r2SCAN run on YLu [P-3m1], 4 + 4 superlattice finished: crystallographic density D_x = 7.023 g/cm3, mean nearest-neighbour distance = 3.456 Å, unit-cell parameter a = 3.590 Å, cell length c = 22.36 Å, mean nearest-neighbour (NN) distance of lutetium for a coordination number of 12 = 3.504 Å, mean nearest-neighbour (NN) distance of yttrium for a coordination number of 12 = 3.566 Å
MACE-MPA-0 (machine-learned potential) run on Ru₆Co₄CuNi [P3m1, #156], m/n superlattice, m = 1, n = 1 finished: bulk modulus B_0 = 228 GPa
r2SCAN+rVV10 run on MnWO4 [P2/c] (remark: not the ground state) finished: average volume per atom = 11 A^3/atom; vs expt.: volume 11.58 Å³/atom (diffraction)
PBEsol run on Ba4ZnCd [P4/nmm], 2 + 2 superlattice finished: near-Fermi-level density of states (DOS, window half-width ≈ 0.4 eV) = 1.002 states/eV per atom
r2SCAN run on NbMoIr₂Co₄ [Pm, #6], m/n superlattice, m = 1, n = 1 finished: near-Fermi-level density of states (DOS, window half-width ≈ 0.4 eV) = 0.814 states/eV per atom
PBEsol run on Ca₂CdZnSe₄ [Pmm2, #25] finished: average volume per atom = 30 A^3/atom
rMS-RPBEl run on Hf₄InGaC₂ [R3̄m, #166], m/n superlattice, m = 1, n = 1 (remark: doubtful: it includes the strain energy of another functional's geometry) finished: enthalpy of formation = -0.8 eV/atom
SOGGA11 run on PdAl [Pnma] finished: near-Fermi-level density of states (DOS, window half-width ≈ 0.4 eV) = 0.266 states/eV per atom
r2SCAN run on Ti3Mn3O [P-31m], 2 + 2 superlattice finished: total magnetic moment per atom = 1.3 μB per atom
r2SCAN run on Mo₂CoNi [I4/mmm, #139] finished: total magnetic moment per atom = 0.3 μB per atom
PBEsol run on ordered Zn₀.₅Cd₀.₅As₂ [F222, #22], m/n superlattice, m = 1, n = 1 finished: CBM effective mass = 0.08 m₀
MACE-MPA-0 (machine-learned potential) run on Pt₂B [Pnnm, #58] finished: average volume per atom = 13 A^3/atom
PBEsol run on LiSePS [Pm, #6] finished: enthalpy of formation = -0.6 eV/atom
MACE-MPA-0 (machine-learned potential) run on AgCuAuI₂Br₂ [P4̄, #81], m/n superlattice, m = 2, n = 2 (remark: doubtful: it relaxed to a cell whose proportions differ from the given one's by over 8%) finished: G_VRH = 4.58 GPa, E_VRH = 12.01 GPa, Hill-averaged Poisson ratio = 0.311, longitudinal wave velocity of the polycrystalline aggregate = 1.725 km/s, isotropic aggregate V_S = 0.903 km/s, elastic-constant Debye temperature T_D = 93.74 K
vdW-DF-cx run on Ru₂Co₂Cu₂AlGa [P4mm, #99], m/n superlattice, m = 1, n = 1 finished: near-Fermi-level density of states (DOS, window half-width ≈ 0.4 eV) = 1.169 states/eV per atom, degree of spin polarisation around E_F = -27.47 %, largest atomic spin magnetic moment = 0.908 Bohr magnetons
r2SCAN run on wurtzite CdTe finished: average volume per atom = 35 A^3/atom; vs expt.: CdTe (F-43m): volume 34.01 Å³/atom (diffraction)